{"formula": "Ni3CuPt2", "sg": "C2/m", "xc": "AM05", "density of states within about 0.4 eV of the Fermi level [states/eV per atom]": 1.403, "spin polarisation near the Fermi level [%]": -47.52, "largest spin moment on one atom [μB]": 0.669}
{"formula": "Ga3PAsSb", "sg": "C222, no. 21", "xc": "rev-vdW-DF2", "remark": "doubtful: it includes the strain energy of another functional's geometry", "formation energy [eV/atom]": -0.24}
{"formula": "YSc4AlN6", "sg": "Pmmm", "xc": "PBEsol", "remark": "doubtful: the gap is so narrow that the bands may be crossed or inverted", "calculated band gap [eV]": 0.05}
{"formula": "KInMoWO8", "sg": "P3m1, no. 156", "xc": "HSE06+BSE", "binding energy of the lowest direct exciton [eV]": 2.526, "energy of the lowest bright exciton [eV]": 3.924, "refractive index at 589 nm with excitons": 1.833}
{"formula": "NbCoNiSi2", "sg": "I-4m2, no. 119", "xc": "WC", "remark": "doubtful: it includes the strain energy of another functional's geometry", "formation energy [eV/atom]": -0.60}
{"formula": "Sr3SSe2", "sg": "Immm, no. 71", "xc": "PET-OMat-S (machine-learned potential)", "bulk modulus [GPa]": 44}
{"formula": "Zr2VSe3Te3", "sg": "P3m1", "xc": "r2SCAN+SOC", "density of states within about 0.2 eV of the Fermi level [states/eV per atom]": 0.368, "largest spin moment on one atom [μB]": 1.678, "largest orbital moment on one atom, in size [μB]": 0.071}
{"formula": "Sr2MnZnO2Se2", "sg": "Cm, no. 8", "xc": "LDA+U", "largest spin moment on one atom [μB]": 4.446}
{"formula": "NaBeAs", "sg": "P6_3/mmc, no. 194", "xc": "AFQMC", "cohesive energy [eV/atom]": 3.028}
{"formula": "Cd3HgTl4Cl4", "sg": "I-42m, no. 121", "xc": "HSE06", "density of states within about 0.4 eV of the Fermi level [states/eV per atom]": 0.092, "energy of mixing from HgTlCl and CdTlCl in the P4/nmm structure [meV/atom]": -2.459}
{"formula": "Ti3Mo3Al2", "sg": "Pmm2", "xc": "r2SCAN+D3(BJ)+SOC", "volume [Å³/atom]": 15.4}
{"formula": "NbO2", "sg": "P42/mnm", "case": "on the lattice of TiO2", "expt.": "unstrained NbO2 (I41/a): band gap = 0.88 eV", "xc": "HISS", "calculated band gap [eV]": 0.00}
{"formula": "YSc2AlN4", "sg": "Cmmm, no. 65", "xc": "rSCAN", "remark": "doubtful", "mean electron effective mass [m_e]": 0.30}
{"formula": "Ba4ZnCuO6", "sg": "C2/m", "xc": "HSE06", "largest spin moment on one atom [μB]": 0.612}
{"formula": "Sc3CoAl3Ge2", "sg": "P-62m, no. 189", "xc": "HSE12s", "density of states within about 0.2 eV of the Fermi level [states/eV per atom]": 0.220}
{"formula": "RuPt2Al4", "sg": "R-3m", "case": "-2% uniaxial strain along [0001]", "xc": "PET-OMAD-S (machine-learned potential)", "volume [Å³/atom]": 14.8}
{"formula": "CoGe", "sg": "Pnma", "case": "-3% biaxial strain in the (010) plane, other dimensions held", "xc": "r2SCAN", "lowest optical phonon at the zone centre (negative if imaginary) [cm⁻¹]": 120.2}
{"formula": "zircon-type HfSiO4", "case": "at 10 GPa", "expt.": "HfSiO4 (amorphous) at ambient pressure: band gap = 6.0 eV", "xc": "WC", "calculated band gap [eV]": 5.46}
{"formula": "BeZnCd4S6", "sg": "Cm", "xc": "PBEsol", "mean electronic relative permittivity": 6.101, "long-wavelength refractive index (mean over directions)": 2.470}
{"formula": "La2Rh2Ag", "sg": "P2/m, no. 10", "xc": "HISS", "volume [Å³/atom]": 23.9}
{"formula": "Li2H4O2BrI", "sg": "Pmm2, no. 25", "case": "+1% uniaxial strain along [001]", "xc": "LDA", "energy relative to the unstrained cell [meV/atom]": 0.160, "uniaxial stress, positive in tension [GPa]": 0.402}
{"formula": "SiF4", "sg": "I-43m, no. 217", "expt.": "volume = 15.83 Å³/atom (diffraction)", "xc": "PET-OMat-S+D3(BJ) (machine-learned potential)", "volume [Å³/atom]": 15.9}
{"formula": "Al2GeO", "sg": "I-42d, no. 122", "xc": "PET-OMAD-S (machine-learned potential)", "remark": "doubtful: the cell is unstable against strain in DFT", "elastic constant C11 [GPa]": -105.6, "elastic constant C12 [GPa]": 297.1, "elastic constant C13 [GPa]": 78.87, "elastic constant C33 [GPa]": 151.5, "elastic constant C44 [GPa]": 16.48}
{"formula": "W3MoC4", "sg": "Amm2", "xc": "PBEsol", "remark": "without LO-TO splitting", "highest zone-center phonon frequency [cm-1]": 727}
{"formula": "Hf2TaNbC4", "sg": "P2/m, no. 10", "case": "on the lattice of Ti2TaNbC4", "xc": "r2SCAN+SOC", "density of states within about 0.2 eV of the Fermi level [states/eV per atom]": 0.258}
{"formula": "Sc2TeS", "sg": "R3m, no. 160", "xc": "r2SCAN", "lattice constant a [Å]": 3.808, "lattice constant c [Å]": 20.17, "density [g/cm³]": 4.907, "mean distance to the nearest neighbour [Å]": 2.675, "shortest distance from S to its first shell of neighbours [Å]": 2.564, "longest distance from S to its first shell of neighbours [Å]": 2.624}
{"formula": "Sc4S2TeSeH4", "sg": "C2/m, no. 12", "xc": "r2SCAN", "lowest optical phonon at the zone centre (negative if imaginary) [cm⁻¹]": 115.5}
{"formula": "MgLaPtGe2", "sg": "I-4m2", "xc": "WC", "remark": "without LO-TO splitting", "highest zone-center phonon frequency [cm-1]": 309}
{"formula": "CaMnCl6", "sg": "C2, no. 5", "xc": "HSE06", "largest spin moment on one atom [μB]": 3.299}
{"formula": "ZnAlGaSe4", "sg": "I-4, no. 82", "xc": "LDA", "volume [Å³/atom]": 22.7}
{"formula": "AgZnScSe3", "sg": "Cm, no. 8", "xc": "r2SCAN", "formation energy [eV/atom]": -1.02}
{"formula": "ZrSn2S4Se2", "sg": "P3m1, no. 156", "case": "+3% uniaxial strain along [11-20], other dimensions held", "xc": "r2SCAN+D3(BJ)", "energy relative to the unstrained cell [meV/atom]": 8.037, "uniaxial stress, positive in tension [GPa]": 3.466}